DFT results

Mo<sub>2</sub>P<sub>3</sub> [Amm2]; r²SCAN; cell volume per atom: 15.6 A^3/atom
CdCuAgGeSe<sub>4</sub> [C2]; r²SCAN; cell volume per atom: 24.7 A^3/atom
AlCuAg<sub>2</sub>Te<sub>4</sub> [C2]; GGA-PBEsol; cell volume per atom: 28.4 A^3/atom
Al<sub>4</sub>V<sub>2</sub>Y [I4/mmm]; GGA-PBEsol; cell volume per atom: 16.5 A^3/atom
FeCo6Pd [P3m1]; GGA-PBEsol; cell volume per atom: 11.1 A^3/atom
L10 FeNi [P4/mmm]; EAM (force field); cell volume per atom: 11.3 A^3/atom [experimental value: volume = 11.49 Å³/atom (diffraction)]
TiNb3MoNi [I4/mmm]; PET-OMat-S (machine-learned potential); cell volume per atom: 16.4 A^3/atom
MgFr<sub>2</sub>S<sub>2</sub> [Ibam]; MS-PBEl; cell volume per atom: 36.8 A^3/atom
SnZnZrMg [P-1]; GAM; cell volume per atom: 19.9 A^3/atom
ZrTaSi [I4/mmm]; r²SCAN; cell volume per atom: 18.1 A^3/atom
Fe2Pt3Ni4 [C2/m]; HSE12 (remark: doubtful: the cell isn't fully relaxed); cell volume per atom: 13.5 A^3/atom
Al<sub>8</sub>Cu<sub>2</sub>Ni<sub>2</sub>WRu<sub>3</sub> [Fmmm]; r²SCAN; cell volume per atom: 13.2 A^3/atom
BaPtAuBiSb [P21/m]; r²SCAN; cell volume per atom: 26.5 A^3/atom
MoMnGaC [P-3m1]; r²SCAN; cell volume per atom: 12.3 A^3/atom
Ga<sub>4</sub>PdSc<sub>5</sub> [P4/mmm]; GGA-PBEsol; cell volume per atom: 18.0 A^3/atom
Cd<sub>3</sub>O<sub>2</sub>Cl<sub>2</sub> [P2<sub>1</sub>/c]; GGA-PBEsol; cell volume per atom: 18.3 A^3/atom
ScKSe<sub>2</sub> [R3m]; PET-MAD-S 1.6 (machine-learned potential); cell volume per atom: 26.3 A^3/atom
Ag<sub>3</sub>MgCa<sub>2</sub> [P-3m1]; GGA-PBEsol; cell volume per atom: 22.1 A^3/atom
Cs2NbBr2I4 [C2/m]; GGA-PBEsol; cell volume per atom: 38.6 A^3/atom
Cd2Si2P3As [C2]; PET-MAD-S 1.6 (machine-learned potential); cell volume per atom: 21.9 A^3/atom
MgHgZn2Te3Se [Cm]; PET-OMat-S+D3(BJ) (machine-learned potential); cell volume per atom: 29.4 A^3/atom
Bi<sub>2</sub>AcLi<sub>2</sub>Rb [P-3m1]; MACE-MPA-0 (machine-learned potential); cell volume per atom: 34.3 A^3/atom
SnPb<sub>3</sub>S<sub>4</sub> [C2/m]; r²SCAN; cell volume per atom: 26.1 A^3/atom
ZnSe<sub>2</sub> [Fm-3m]; MACE-MPA-0 (machine-learned potential); cell volume per atom: 21.9 A^3/atom